First-principles data

cotunnite hafnium oxide (Pnma), +1.5% biaxial strain in the (001) plane by mTASK -> electron band mass 0.95 mₑ
Ge2Sn4Se5Te (P3m1), +3% shear strain between [1-100] and [11-20] by GGA-PBEsol -> calculated band-gap energy 0.0 eV
Al2B3N3P2 (R3m) by MS0 (remark: doubtful: it includes the strain energy of another functional's geometry) -> ΔH_f -0.4 eV atom⁻¹
BaMoSe3 (P63/mmc), at 4 GPa by MS1 -> N(E) within ~0.2 eV of E_F 0.387 states/eV per atom, spin polarization near the Fermi level 64.56 %, maximum local spin moment 1.282 μ_B
Cu3ZnAl2 (Imma), -3.6% biaxial strain in the (001) plane, other dimensions held by MACE-MPA-0 (machine-learned potential) -> strain energy 34.70 meV per atom, mean biaxial stress (tension positive) -13.31 GPa
Ta7Cu6 (R-3m) by rSCAN -> N(E) within ~0.4 eV of E_F 0.729 states/eV per atom
YS (P63/mmc), started as NiAs type by r²SCAN -> V/N 22 Å3/atom; vs experimental value: YS (Fm-3m): volume = 20.65 Å³/atom (diffraction)
SnTe2 (Pa-3) by HSE06 (remark: doubtful) -> calculated band-gap energy 0.2 eV
Ag2Li2TiS4 (I-42m) by GGA-PBEsol -> m_h* (harmonic average over directions) 1.055 mₑ
sodium hexafluoroiridate(IV) (P-31m), +0.5% biaxial strain in the (0001) plane by GGA-PBEsol -> magnetic moment 0.1 Bohr magnetons per atom
MgZnSe2 (I-42d) by MS-B86bl -> V/N 25 Å3/atom
SrAuS2 (C2/m) by HSE06 -> calculated band-gap energy 1.6 eV
In2SbSe (R-3m) by PET-OMat-S (machine-learned potential) -> bulk elastic modulus 48 GPa
CB4Cl6O (R3m), at 4 GPa by HSE06+D3 -> calculated band-gap energy 5.2 eV
Ba3SrNb2O9 (P-3m1), -1.2% uniaxial strain along [11-20] by r²SCAN (remark: doubtful: the result may have an error that comes from the set-up or the analysis) -> electron band mass 0.83 mₑ
Ga2Al3O8 (C2/m), -1.5% uniaxial strain along [100] by MACE-MPA-0 (machine-learned potential) -> V/N 10 Å3/atom
Co6VSi4 (P-6m2) by GGA-PBEsol -> ΔH_f -0.5 eV atom⁻¹
Cd5S2Se3 (I4/mmm), -2.4% uniaxial strain along [001] by WC -> N(E) within ~0.2 eV of E_F 0.246 states/eV per atom, strain energy 5.221 meV per atom, σ (uniaxial, tension positive) -3.368 GPa
Ta7Mo (P4/mmm) by SevenNet-0 (machine-learned potential) (remark: without LO-TO splitting) -> highest optical phonon frequency at Γ 123 cm^-1
SnBr2I2 (C2/c) by r2SCAN+D3(BJ) -> ΔH_f -0.8 eV atom⁻¹
RhAgP2O8 (C2/m) by GGA-PBEsol (remark: doubtful) -> V/N 12 Å3/atom
Hf2Mo (C2/m) by HSE12s -> N(E) within ~0.2 eV of E_F 0.695 states/eV per atom
In2Ga2PSb3 (P4mm) by rMGGAC -> N(E) within ~0.2 eV of E_F 0.476 states/eV per atom
BaAl2TiO6 (R-3), R-3 order with 33% unlike pairs by MACE-MPA-0 (machine-learned potential) -> V/N 14 Å3/atom